Computed values

DFT (PBE) run on WVS2Se2 (#156), on the lattice of WMoS2Se2 finished: DOS within ~0.2 eV of E_F = 0.235 states/eV per atom, spin polarization P close to the Fermi level = -39.91 %, max. atomic spin moment m_s = 1.026 Bohr magnetons
PET-OMat-S (machine-learned potential) run on BaSrBi (#44), -3.6% biaxial strain in the (100) plane, other dimensions held finished: E_strained − E_unstrained = 23.58 meV per atom, average in-plane normal stress (+ tensile, − compressive) = -2.633 GPa
DFT (PBE) run on 4H-ZnSe (P63mc) (remark: doubtful) finished: static dielectric constant = 10.6; vs measured: ZnSe (cubic, F-43m): static permittivity = 9.25 (constant stress)
DFT (PBEsol) run on Sc2V2NiAu (#123) finished: average volume per atom = 15.8 A^3/atom
r2SCAN+D3(BJ) run on RbAg3O2 (#164) finished: m_e* = 1.44 m_e
DFT (PBEsol) run on ZrS2, nanosheet, -1.5% biaxial strain in its plane finished: conduction band minimum below the vacuum level = 5.94 eV
PBE+U run on BiCr3F12 (#229) finished: a-axis length = 8.144 Å
DFT (PBE) run on VTaO2Se2 (#65) finished: max. atomic spin moment m_s = 1.527 Bohr magnetons
DFT (PBEsol) run on Al (Fm-3m) finished: v_t (polycrystal) = 3.897 km s⁻¹, Θ_D (elastic) = 514.0 K; vs measured: transverse speed of sound = 3000 m/s (approximate, rounded value), Debye temperature = 428 K (compiled low-temperature limit)
PW91 run on Pb2TlTaO6 (Fm-3m) finished: heat of formation = -1.61 eV per atom
HSE06@PBE run on Sb2Te3 (#62), +2.4% uniaxial strain along [001] finished: computed min. direct gap = 0.801 eV
LDA+U run on ilmenite-type MnSnO3, -1.5% biaxial strain in the (0001) plane finished: total magnetic moment per atom = 0.00 μB per atom